Computed values

tetragonal BaSb<sub>2</sub>O<sub>6</sub> (barium antimonate) (P4/mmm), -2% biaxial strain in the (001) plane
functional: MS1
mean atomic volume: 13.9 Å³/atom
measured: unstrained BaSb2O6 (P-31m): volume 15.59 Å³/atom (294 K, diffraction)

monoclinic In<sub>2</sub>GaAsPSb (Cm), +2.25% shear strain between [100] and [010]
functional: hybrid DFT (HSE06)
calculated E<sub>g</sub>: 0.45 eV

hexagonal Y<sub>3</sub>RhGa<sub>3</sub>Si<sub>2</sub> (P-62m)
functional: SevenNet-0 (machine-learned potential)
Voigt–Reuss–Hill shear modulus: 22.96 GPa
VRH Young's modulus: 63.26 GPa
C<sub>11</sub>: 98.86 GPa
C<sub>12</sub>: 74.60 GPa
C<sub>13</sub>: 72.67 GPa
C<sub>33</sub>: 150.8 GPa

Hf2GaSi3 (R-3m), on the lattice of Hf2GaAl3
functional: DFT (r2SCAN)
ρλ figure of merit for c-axis transport: 13.77 10⁻¹⁶ Ω m²

hexagonal Sc<sub>4</sub>InAl (P-6m2)
functional: rev-vdW-DF2
remark: doubtful: it includes the strain energy of another functional's geometry
E<sub>f</sub>: -0.37 eV/atom

anatase (titanium dioxide)
functional: Buckingham (force field)
mean atomic volume: 11.3 Å³/atom
measured: volume 11.35 Å³/atom (298 K, diffraction)

cubic MgRuIrGe (F-43m)
functional: r2SCAN+SOC
mean atomic volume: 13.9 Å³/atom

monoclinic Tl<sub>2</sub>ThSnS<sub>4</sub> (P2/m)
functional: OFR2
mean atomic volume: 27.2 Å³/atom

Rb4ClBr3 (Pm-3m), +2.4% uniaxial strain along [110]
functional: DFT (r2SCAN)
calculated E<sub>g</sub>: 4.96 eV

monoclinic CaZrHf<sub>2</sub>O<sub>7</sub> (C2)
functional: DFT (r2SCAN)
low-frequency dielectric constant: 11.2

trigonal In<sub>2</sub>ZrCl<sub>6</sub> (P-3m1)
functional: SCAN
E<sub>f</sub>: -1.64 eV/atom

tetragonal MnPtCu<sub>2</sub> (I4/mmm), +4.5% uniaxial strain along [110]
functional: PET-OMat-S (machine-learned potential)
strain energy per atom: 11.69 meV atom⁻¹
uniaxial stress (+ tensile, − compressive): 5.705 GPa

cubic Rb<sub>2</sub>VMnF<sub>6</sub> (Fm-3m)
functional: hybrid DFT (HSE06)
E<sub>f</sub>: -3.04 eV/atom

hexagonal Zr<sub>4</sub>ZnC<sub>2</sub>Sb (P-6m2)
functional: DFT (r2SCAN)
E<sub>f</sub>: -0.77 eV/atom

cubic NiSi<sub>2</sub> (nickel disilicide) (Fm-3m), +2.4% biaxial strain in the (111) plane
functional: MACE-MPA-0 (machine-learned potential)
strain energy per atom: 10.54 meV atom⁻¹
half-trace of the in-plane stress tensor (compression negative): 5.093 GPa

tetragonal LaFeGa<sub>5</sub> (P4/mmm)
functional: PET-OMat-S (machine-learned potential)
remark: not the ground state; without LO-TO splitting
highest-frequency Γ mode without LO–TO splitting: 233 cm-1

orthorhombic La<sub>2</sub>Ir<sub>2</sub>Ag (Immm)
functional: SCAN
remark: doubtful: it includes the strain energy of another functional's geometry
E<sub>f</sub>: -0.63 eV/atom

AgMgSbO4 (I-4)
functional: DFT-PBEsol
electron effective mass: 0.36 m₀

Hf3PtZn2 (P-3m1)
functional: DFT-PBEsol
average DOS within approximately ±0.2 eV of the Fermi level: 0.859 states/eV per atom
Voigt–Reuss–Hill shear modulus: 25.93 GPa
VRH Young's modulus: 73.44 GPa
C<sub>11</sub>: 200.0 GPa
C<sub>12</sub>: 134.5 GPa
C<sub>13</sub>: 107.1 GPa

tetragonal TaNO (I4<sub>1</sub>md)
functional: optB88-vdW
E<sub>f</sub>: -2.32 eV/atom

monoclinic BaSr<sub>4</sub>N<sub>2</sub>Se<sub>2</sub> (C2/m)
functional: DFT (r2SCAN)
reciprocal of the direction-averaged inverse hole effective mass: 1.433 m₀

tetragonal NbCo<sub>4</sub>Al<sub>5</sub> (P4/mmm)
functional: hybrid DFT (HSE06)
C<sub>33</sub>: 308.1 GPa
C<sub>44</sub>: 158.0 GPa
ν<sub>VRH</sub>: 0.216
longitudinal wave velocity of the polycrystalline aggregate: 7.628 km s⁻¹
v<sub>t</sub> (polycrystal): 4.592 km s⁻¹
Debye temperature Θ<sub>D</sub> from the average sound velocity: 657.8 K

cubic PtAs<sub>2</sub> (platinum diarsenide) (Pa-3)
functional: DFT-PBEsol
a: 5.983 Å
volumetric mass density: 10.70 g cm⁻³
average nearest-neighbor distance: 2.450 Å
mean bond length at the Pt site for 6-fold coordination: 2.496 Å
measured: a = 5.94 Å (sperrylite, pyrite type, X-ray diffraction), density 10.5 g/cm³ (sperrylite, mineral, specific gravity)

trigonal GaAl<sub>3</sub>N<sub>4</sub> (P3m1), at 15 GPa
functional: HSEsol
calculated E<sub>g</sub>: 5.20 eV
measured: Al0.75Ga0.25N (alloy, wurtzite, P63mc): band gap 5.25 eV (film, 300 K, deep-UV photoluminescence)